Computed values

HgZnAs in F$\bar{4}$3m by r2SCAN -> enthalpy of formation 0.24 eV atom⁻¹
InAlP2 in P-4m2, -3.6% uniaxial strain along [100] by HSE06@PBE -> calculated VBM–CBM gap 1.92 eV [experiment: Al0.5In0.5P (alloy, F-43m): smallest direct gap = 2.69 eV (film, 5 K)]